Calculated properties

Q: What does HSE06+D3 give for CuAlTeSe [I212121]?
A: The calculated bandgap is 1.92 eV.

Task: estimate the r2SCAN result for La₂Cu₂Ga₂Ge₄H [P1, #1] (ISPIN = 1).
Answer: ΔHf -0.41 eV per atom

Task: estimate the RPBE result for the (1 1 0) facet of nickelphosphide (FeNi₂P).
Answer: ΔE_N (RPBE) 1.13 eV, ΔE_O (RPBE) 1.20 eV and RPBE adsorption energy difference E_ads(N) − E_ads(O) -0.07 eV

Task: estimate the r2SCAN result for the (1 0 0) facet of TbNi₂Sb₂ [P4/nmm, #129].
Answer: r2SCAN molecular adsorption energy of CH₄ -0.27 eV

Q: What does r2SCAN give for Tb₂HfN₂S₂ [R3m, #160]?
A: The volume is 18.3 Å^3/atom.

Task: estimate the HSE06 result for PtBe₅ [F4̄3m, #216].
Answer: calculated bandgap 0.34 eV

Q: What does r2SCAN give for YbNiGe [Pnma, #62]?
A: The volume is 17.2 Å^3/atom.

Q: What does r2SCAN give for LaCuSi [I4₁md, #109]?
A: The volume is 21.4 Å^3/atom.
Experimentally, LaCuSi (P63/mmc) has a volume of 21.41 Å³/atom (diffraction).